Computed values

According to DFT-PBE, delta′-NbN (P63/mmc) has a volume of 10.7 Å^3/atom. Experiment gives it a volume of 10.55 Å³/atom (diffraction).